1. C19Sc12V8 in #166: LDA theoretical energy gap 0.00 eV
2. Be8GaTe12Zn3 in #1: r2SCAN separation ΔE between the top valence band and the next lower band at the hole band edge 1.04 eV, smallest energy separation to the next band among states near the valence band maximum 0.81 eV, splitting between the spin-up and spin-down valence band maxima 0.00 eV
3. zirconium disilicide (0 1 0) in #63: r2SCAN (remark: on (010), next to Si) r2SCAN energy of H2 fragments coadsorbed on neighboring sites -0.32 eV
4. CaHf2N4Zr in #194: the RPA on formation and cohesion (on r²SCAN's orbitals) (remark: from hcp Zr) RPA formation energy -1.79 eV atom⁻¹
5. GaGeRu2 in #225: r2SCAN calculated density 10.60 g cm⁻³, E_hull (compound itself excluded from the hull) 1 meV per atom, cohesive energy per atom 5.12 eV atom⁻¹, DOS at the Fermi level 0.48 per eV per atom
6. GeIr4Ta (0 0 1) in #139: r2SCAN work function φ 4.66 eV
7. AsHf4N4Te in #164: r2SCAN enthalpy of formation -1.59 eV atom⁻¹
8. Ta7Rh21Pt12 in P-6m2, (0001) surface: PBEsol surface energy σ 1.48 J m⁻²
9. Al3Ge4Ru8Si3 (0 0 1) in #129: r2SCAN r²SCAN adsorption energy of CO -0.44 eV
10. GaGeS2 in #164: r²SCAN+D4 bulk modulus K 34 GPa
11. BaBiO6SrTa in #7: HSE06 theoretical energy gap 3.75 eV
12. BiCsMg in #129: G₀W₀@r²SCAN (with r²SCAN's spin-orbit coupling added) theoretical smallest direct gap from G0W0 with spin-orbit coupling 1.01 eV, theoretical Eg,dir − Eg (G0W0+SOC) 0.11 eV
13. CaO6RuSrY in #7: r2SCAN calculated density 5.20 g cm⁻³, E_hull (compound itself excluded from the hull) 17 meV per atom, cohesive energy per atom 5.86 eV atom⁻¹
14. cadmium hydroxychloride in #164: HSE06+D3 V/N 15.0 Å^3/atom [measured: Cd(OH)Cl (P63mc): volume = 14.87 Å³/atom (diffraction)]
15. D019 Mg0.25Cd0.75 in #194: r²SCAN+rVV10 calculated density 7.28 g cm⁻³, cohesive energy per atom 1.51 eV atom⁻¹, DOS at the Fermi level 0.267 per eV per atom
16. Cu15O16 (0 0 1) in #2: r²SCAN+U+rVV10 surface energy σ 0.45 J m⁻²